NaNbS2 (P63/mmc), on the lattice of NaNbSe2 by PBE0@PBE -> computed bandgap 1.3 eV
CdZnSe2 (R3m), on the lattice of CdZnS2 by PBEsol -> computed bandgap 0.9 eV; vs experimental value: unstrained CdZnSe2 (alloy, F-43m): band gap 2.1 eV (experimental value quoted from Adachi's 2009 compilation)
K2IF (No. 123) by PBE0@PBE -> computed bandgap 6.1 eV
rock-salt lithium fluoride by PBEsol -> computed bandgap 9.1 eV; vs experimental value: optical gap 12.61 eV (at an unstated temperature)
B3N2As (No. 119), -1% strain applied along the [100] axis by HSE06 -> computed bandgap 1.4 eV
zinc-blende AlAs (F-43m) by LDA -> computed bandgap 1.3 eV; vs experimental value: band gap 2.15 eV (zinc blende, 300 K, indirect)
HfTa3C4 (No. 221) by PBEsol -> computed bandgap 0.0 eV
BeTe (F-43m), at 2 GPa by GW (G0W0@LDA) -> computed bandgap 2.7 eV; vs experimental value: BeTe (F-43m) at ambient pressure: band gap 2.8 eV